First-principles data

Crystal & Symmetry & System & Method & Remark & Calculated band gap [eV] & experiment \\
\hline
tetragonal ordered Hf$_{0.25}$Ti$_{0.75}$O$_{2}$ & I$\bar{4}$2m & - & HSE06 hybrid DFT & - & 4.1 & - \\
TiVO4 & P-421m & (100) surface, 6.8 Å film & PW91 & - & 0.0 & - \\
rhombohedral InGaAsBi & R3m & - & PBE+D3 & - & 0.0 & - \\
tetragonal HfZrTiGeO$_{8}$ & I$\bar{4}$ & - & WC & - & 3.3 & - \\
B2 HfCo & Pm$\bar{3}$m & (110) surface, d$_{slab}$ = 8.8 Å & GGA-PBEsol & not the ground state & 0.0 & - \\
rock-salt NaF & Fm-3m & - & HSE06@PBE & - & 8.2 & band gap 12.0 eV (298 K, approximate value) \\
cubic ordered GaAs$_{0.25}$P$_{0.75}$ & P$\bar{4}$3m & - & HSE06 hybrid DFT & - & 2.0 & GaAs0.25P0.75 (alloy, F-43m): band gap 2.12 eV (300 K, indirect, single-crystal epitaxial film, optical measurement) \\
monoclinic ordered Sn$_{0.5}$Si$_{0.5}$O$_{2}$ & Pc & - & RPBE & - & 2.8 & - \\
orthorhombic Cu$_{2}$SO$_{4}$ (copper(I) sulfate) & Fddd & sheet, 1-layer & PBE0+D3(BJ)-ATM & - & 4.5 & - \\
ScRu & - & (110) film, t ≈ 9 Å, outermost Sc atoms replaced with Al & r2SCAN meta-GGA & - & 0.0 & - \\
GeSiO4 & P21 & (001) surface, 21.1 Å film & HSE06@PBE & - & 4.6 & - \\
rutile VO2 & P42/mnm & - & rev-vdW-DF2 & - & 0.0 & VO2 (P21/c): band gap 0.6 eV (298 K) \\
monoclinic Ti$_{2}$IrNiSi$_{2}$ & P2$_{1}$/m & - & r2SCAN meta-GGA & - & 0.0 & - \\
monoclinic ordered Na$_{0.5}$Li$_{1.5}$CrO$_{4}$ & C2/m & - & PBE0 & - & 4.7 & - \\
LaCuOSe & P4/nmm & (100) surface, 6.0 Å film & GGA-PBEsol & - & 1.0 & bulk LaCuOSe (P4/nmm): band gap 2.82 eV \\
orthorhombic ordered Sn$_{0.5}$Ge$_{0.5}$S$_{0.5}$Se$_{0.5}$ & Pmc2$_{1}$ & sheet, 4 layers thick & HSE06@PBE & - & 1.0 & - \\
orthorhombic ordered Cd$_{0.6}$Zn$_{0.2}$Hg$_{0.2}$Se$_{0.2}$Te$_{0.8}$ & C222 & - & r²SCAN+D4 & - & 0.7 & - \\
Ru$_{2}$Ir & - & (0001) film, around 13 Å thick, {111} surface in the parent cubic setting, substitutional Co on the outermost Ru sites & revPBE & - & 0.0 & - \\
Ti2GeO6 & C2 & - & GGA-PBE & - & 3.8 & - \\
rhombohedral NaLi$_{6}$Sc & R$\bar{3}$m & (10$\bar{1}$0) surface, d$_{slab}$ = 5.8 Å & GGA-PBEsol & - & 0.0 & - \\
MnP-type nickel monosilicide & Pnma & (001) surface, d$_{slab}$ = 11.0 Å & optB88-vdW & - & 0.0 & bulk NiSi (Pnma): band gap 0 eV (a metal, no gap) \\
rhombohedral AlBN$_{2}$ & R3m & (11$\bar{2}$0) surface, d$_{slab}$ = 4.3 Å & HSE06@PBE & - & 2.4 & - \\
monoclinic ordered In$_{0.5}$Ga$_{0.5}$Se & Cm & sheet, 2 layers thick & HSE06@PBE & - & 1.8 & - \\
YGaInN3 & Cm & - & HSE06@PBE & - & 2.9 & - \\
monoclinic KO$_{3}$Cl & - & (010) surface, d$_{slab}$ = 5.6 Å & r2SCAN meta-GGA & - & 6.2 & bulk KO3Cl (P21/m): band gap 8.0 eV (reflection and photoemission yield spectra) \\
orthorhombic Ta$_{2}$O$_{5}$ (tantala) & Cmmm & (010) surface, d$_{slab}$ = 6.5 Å & GGA-PBEsol & - & 1.9 & bulk Ta2O5 (phase not stated): band gap 3.9 eV \\
Pb2MoWO8 & I-4 & - & GGA-PBE & - & 2.6 & - \\
Na & P63/mmc & (0001) surface, 9.3 Å film & PBEsol+D3(BJ) & - & 0.0 & bulk Na (phase not stated): band gap 0 eV (a metal, no gap) \\
perovskite sodium magnesium fluoride & Pnma & (100) surface, d$_{slab}$ = 11.0 Å & GGA-PBEsol & - & 5.9 & - \\
hcp gold & P6$_{3}$/mmc & (10$\bar{1}$0) surface, d$_{slab}$ = 10.1 Å & r2SCAN meta-GGA & - & 0.0 & bulk Au (phase not stated): band gap 0 eV (a metal, no gap) \\
monoclinic ordered Ge$_{0.9}$Si$_{0.1}$ & Cm & - & GGA-PBE & - & 0.4 & - \\
In2Ga4P3As3 & P1 & - & HSE06@PBE & - & 1.4 & - \\